When ordered Mg0.5Zn0.5Te (Pmn21, No. 31) is calculated with HSE06, the computed minimum vertical band gap is 2.466 eV.

We ran LDA on a (11-20) slab of wurtzite InSb (9.2 Å thick film) and found that its E_surf is 0.48 J/m².

We ran rev-vdW-DF2 on As on the Te site (next to 3 W) in NbTe4W (P-6m2, No. 187) (1 in every 16 substituted) (remark: doubtful: the average over energy may be far from the value at the Fermi level itself, and can even change the other way) and found that its electronic density of states near the Fermi level (within about 0.4 eV) is 0.560 states/eV per atom.

When a (001) slab of ordered Ge0.875Si0.125 (C2/m, No. 12) (8.0 Å layer with hydrogen surface passivation) is calculated with PBE, the E_surf with the bulk solid and H2 molecules as reference states is 0.352 J/m².

We ran HSE06@PBE on a (001) slab of molybdomenite (O3PbSe) (6.4 Å thick film) and found that its computed minimum vertical band gap is 5.102 eV. Experiment gives bulk O3PbSe (P21/m) a band gap of 3.17 eV.

When a (110) slab of CoCrFeZn (F-43m, No. 216) (6.1 Å thick film) is calculated with MACE-MPA-0 (machine-learned potential), the E_surf is 1.46 J/m².

We ran MACE-MPA-0 (machine-learned potential) on PdTe2 (Pa-3, No. 205) and found that its volume is 25.1 Å³ per atom. Experimentally, PdTe2 (P-3m1) has a volume of 23.90 Å³/atom (113 K, diffraction).

When a (010) slab of PtSi2Ti (Pmn21, No. 31) (11.2 Å thick film) is calculated with revPBE, the WF is 3.82 eV.

We ran r2SCAN on Al2InGaSb4 (P-42m) and found that its directionally averaged hole effective mass (harmonic mean) is 0.134 m_0 and its ΔE_mix vs. P-43m Al3InSb4 and P-43m InGa3Sb4 is 1.954 meV per atom.

When a (100) film of Ge2Si4W3 (thickness ≈ 12 Å, indexed as {112} in the underlying tetragonal cell, Pt substituted for the outermost Si) is calculated with PBE, the WF is 4.22 eV.

When B on the C site in CZr (P63/mmc, No. 194) (1 in every 16 substituted) is calculated with PBEsol, the unit-cell parameter a is 3.873 Å, the c lattice constant is 4.681 Å, the mean dopant–neighbour distance over the 5 closest atoms is 2.325 Å and the relative change in volume per atom is 0.835 %.

When a (11-20) film of CdHgS2 (about 8 Å thick, with Se for the outermost S) is calculated with rSCAN, the E_vac − E_CBM is 4.39 eV.

We ran revPBE+D3(BJ) on ordered CdSe0.5S0.5 (P-4m2, No. 115) and found that its volume is 26.6 Å³ per atom.

When Rb2PdC2 (P-3m1) is calculated with HSE06@PBE, the computed energy gap is 2.55 eV. When Rb2PdC2 (P-3m1) is measured, the optical gap is 2.77 eV (at the absorption edge's inflection point, at an unstated temperature, by diffuse reflectance, on a powder).

We ran PBEsol on NaRbTe (F-43m, No. 216) and found that its volume is 41.7 Å³ per atom.

We ran LDA on the (110) surface of rock-salt TiN (Fm-3m) (10.4 Å film) and found that its E_surf is 3.41 J/m².

When a (11-20) slab of PbSn (R-3m, No. 166) (10.2 Å thick film) is calculated with PBEsol, the electronic density of states near the Fermi level (within about 0.2 eV) is 0.549 states/eV per atom.

We ran PBE on a neutral Al vacancy in CdInAlO4 (R3m) (28-atom cell, from the pure elements) and found that its E_form is 11.16 eV.

When As substituting for Bi in Bi2Pd (I4/mmm) (under -1.2% of biaxial strain in the (001) plane, 1 in 18) is calculated with PBE+D3(BJ), the energy of substitution is 0.27 eV.

We ran SevenNet-l3i5 (machine-learned potential) on ordered In0.8Al0.2Sb (Cm, No. 8) and found that its volume is 35.2 Å³ per atom.

We ran PW91 on ordered InP0.5Sb0.5 (P3m1, No. 156) (remark: doubtful: it includes the strain energy of another functional's geometry) and found that its heat of formation is -0.11 eV atom⁻¹.

When NZr (P63/mmc, No. 194) is calculated with rSCAN, the electronic density of states near the Fermi level (within about 0.4 eV) is 0.259 states/eV per atom.

When a (100) slab of O6SnSr2Ti (I4/m, No. 87) (5.6 Å thick film) is calculated with PBE, the computed energy gap is 3.09 eV.

We ran vdW-DF-C09 on a neutral Ga-site vacancy (next to 1 Ga and 3 Te) in ordered GaTe0.5Se0.5 (P-6m2, No. 187) (32-atom simulation cell) and found that its computed HOMO-LUMO energy gap ΔE_HL is 0.000 eV.

We ran LDA on a (100) slab of C4CoSc3 (Immm, No. 71) (3.4 Å thick film) and found that its electronic density of states near the Fermi level (within about 0.2 eV) is 0.934 states/eV per atom.

When a (100) slab of Al4Ti (C2/m, No. 12) (10.8 Å thick film) is calculated with PBE, the average nearest-neighbour interatomic distance is 2.728 Å, the separation of the film's two opposite outermost atomic planes is 10.04 Å and the shortest nearest-neighbor distance is 2.665 Å.

When a (0001) slab of α-quartz O2Si (9.1 Å thick film) is calculated with r2SCAN, the computed minimum vertical band gap is 4.469 eV. As measured, bulk O2Si (P42/mnm) has an optical gap of 8.75 eV (single crystal, 290 K, optical absorption threshold).

We ran PBE on a (001) slab of Ni (10.4 Å thick film) (remark: doubtful) and found that its magnetic moment is 0.65 Bohr magnetons per atom.

When ordered Rb0.5K0.5Ag4Te1.5Se1.5 (Pmm2, No. 25) is calculated with MACE-MPA-0 (machine-learned potential), the volume is 27.1 Å³ per atom.

When O4TiV (P21, No. 4) is calculated with PBEsol, the magnetic moment is 0.16 Bohr magnetons per atom.

When a (100) slab of Ge2NiPt (Pmn21, No. 31) (5.4 Å thick film) is calculated with r2SCAN, the WF is 4.65 eV.

We ran PBE+D3(BJ) on a sheet of ordered W0.5Mo0.5SSe (Cm, No. 8) (3 ML) and found that its average nearest-neighbour interatomic distance is 2.443 Å, its height difference Δz between the highest and lowest atoms is 15.93 Å and its average interlayer spacing is 6.235 Å.